CoCu2Al3 (space group Fmm2) by DFT-r2SCAN → DOS near EF (about ±0.2 eV) 0.439 states/eV per atom
Pb2Hg2SeSTe2 (space group Pmm2, #25) by RPBE (remark: doubtful: the gap is so narrow that the bands may be crossed or inverted) → theoretical direct gap Eg,dir 0.334 eV
Ge2SnSe2Te (space group I4/mmm) by PET-OMat-S (machine-learned potential) → average volume per atom 26.5 Å³/atom
Ge3C (space group R3m), at 8 GPa by DFT-PBE → theoretical bandgap energy 0.00 eV
Ir8GeSi7 (space group Cm) by WC → DOS near EF (about ±0.4 eV) 0.447 states/eV per atom
cubic lanthanum gallium oxide, at a pressure of 6 GPa by DFT-PBEsol → average volume per atom 11.2 Å³/atom [lab value: LaGaO3 (Pnma) at ambient pressure: volume = 11.78 Å³/atom (diffraction)]
CuAu-ordered In0.5Ga0.5P (space group P-4m2, #115) by DFT (LDA) → theoretical bandgap energy 0.85 eV [lab value: In0.5Ga0.5P (phase not stated): band gap = 1.86 eV (lattice-matched to GaAs; varies with ordering)]
proustite silver orthothioarsenite by DFT-PBEsol → electron effective mass 0.45 mₑ
Ga3AlP3Sb (space group Pmm2, #25) by DFT (LDA) → density 4.339 g/cm3, average nearest-neighbour interatomic distance 2.387 Å, a-axis lattice constant 3.934 Å, b-axis length 3.937 Å, unit-cell parameter c 11.14 Å, average distance from the P site to its 4 nearest neighbors 2.365 Å
tetragonal copper tetraiodomercurate, ε_[110] = -1.2%, uniaxial by DFT (LDA) (remark: doubtful: the gap is so narrow that the bands may be inverted) → electron effective mass 0.10 mₑ
RuIr3Ni2Si3 (space group P3m1, #156), ε_[0001] = -1%, uniaxial by DFT-PBEsol → average volume per atom 14.0 Å³/atom
SnGe2SiO8 (space group Immm) by rigid-ion Morse (force field) → average volume per atom 9.7 Å³/atom
Fe3GaB (space group Pm-3m, #221), opposite spins on successive (111) layers by DFT-PBEsol → theoretical bandgap energy 0.00 eV
SrMnSi2 (space group I4/mmm, #139), at a pressure of 8 GPa by DFT-PBE → a-axis lattice constant 3.664 Å, unit-cell parameter c 22.66 Å, density 4.339 g/cm3, average nearest-neighbour interatomic distance 2.571 Å, shortest bond length from Sr to its first coordination sphere 3.069 Å, longest Sr–neighbour distance in the first coordination sphere 3.664 Å
calcium magnesium silicide (CaMgSi) (space group Pnma, #62), -2.25% (001) biaxial strain, out-of-plane dimension fixed by DFT-HSE06 (remark: doubtful: the step to a band edge, which was taken from another method's bands, may not hold here) → theoretical direct gap Eg,dir 0.312 eV [lab value: unstrained CaMgSi (Pnma): band gap = 0.26 eV (photoemission)]
Ge11Si (space group Cm) by rev-vdW-DF2 (remark: doubtful: it includes the strain energy of another functional's geometry) → ΔEf 0.01 eV per atom